DFT results

Task: estimate the HSE06 hybrid DFT result for rhombohedral AuPtNi$_3$Sc [No. 160].
Answer: volume per atom 13.9 A^3/atom

Q: What does r2SCAN meta-GGA give for InAl3P4 [Pmm2]?
A: The volume per atom is 21.6 A^3/atom.

Task: estimate the GGA-PBEsol result for Ag2UF8 [I4/mmm].
Answer: volume per atom 15.9 A^3/atom

Task: estimate the GGA-PBEsol result for Au2Ag3 [C2/m].
Answer: volume per atom 16.7 A^3/atom

Task: estimate the GGA-PBEsol result for tetragonal PtNi$_3$Fe$_3$ [No. 107].
Answer: volume per atom 11.6 A^3/atom

Q: What does MACE-MPA-0+D3(BJ) (machine-learned potential) give for monoclinic CdMgTeS [No. 8]?
A: The volume per atom is 28.7 A^3/atom.

Q: What does SevenNet-0 (machine-learned potential) give for tetragonal In$_2$Ba$_4$O [No. 141] (remark: doubtful: it relaxed to a cell whose proportions differ from the given one's by over 8%)?
A: The volume per atom is 35.3 A^3/atom.

Q: What does PET-OMat-S (machine-learned potential) give for Co3Ga2Ge2 [C2/m]?
A: The volume per atom is 13.4 A^3/atom.

Q: What does r2SCAN meta-GGA give for orthorhombic Al$_4$ScN$_5$ [No. 44]?
A: The volume per atom is 11.2 A^3/atom.

Q: What does MACE-MPA-0 (machine-learned potential) give for Ni2AgCuIn8 [P422]?
A: The volume per atom is 20.2 A^3/atom.

Task: estimate the r2SCAN meta-GGA result for trigonal Zr$_2$N$_2$Te [No. 164].
Answer: volume per atom 16.8 A^3/atom

Task: estimate the GGA-PBEsol result for trigonal AuPt$_2$Te$_3$ [No. 164].
Answer: volume per atom 22.7 A^3/atom

Q: What does r2SCAN meta-GGA give for Sc4Ir3 [R-3m]?
A: The volume per atom is 18.6 A^3/atom.

Q: What does r2SCAN meta-GGA give for orthorhombic Al$_4$NiPt$_2$Cu [No. 47]?
A: The volume per atom is 13.4 A^3/atom.

Q: What does GGA-PBEsol give for tetragonal AlInSe$_2$ [No. 140]?
A: The volume per atom is 24.8 A^3/atom.

Q: What does PET-MAD-S 1.6 (machine-learned potential) give for Nb8Rh [I4/mmm]?
A: The volume per atom is 17.6 A^3/atom.

Task: estimate the SevenNet-0 (machine-learned potential) result for CoRh2Pd12 [C2/m].
Answer: volume per atom 15.0 A^3/atom

Q: What does r2SCAN meta-GGA give for Co8Ni2Pt [C2/m]?
A: The volume per atom is 11.2 A^3/atom.

Q: What does r2SCAN meta-GGA give for rhombohedral GaCuSr$_2$ [No. 160]?
A: The volume per atom is 33.6 A^3/atom.

Task: estimate the GGA-PBEsol result for Cs2Cu2Cd2SeS3 [Cm].
Answer: volume per atom 26.6 A^3/atom

Q: What does r2SCAN meta-GGA give for trigonal CrMgF$_6$ [No. 149]?
A: The volume per atom is 11.1 A^3/atom.
Measurements on CrMgF6 (R-3) find a volume of 12.29 Å³/atom (diffraction).

Task: estimate the HSE06 hybrid DFT result for orthorhombic AgAuK$_2$O$_4$ [No. 38].
Answer: volume per atom 19.5 A^3/atom

Task: estimate the r2SCAN meta-GGA result for YBi3Mo4N12 [C2].
Answer: volume per atom 15.8 A^3/atom

Task: estimate the HSE06 hybrid DFT result for Pb5Se2Te3 [R-3m].
Answer: volume per atom 32.4 A^3/atom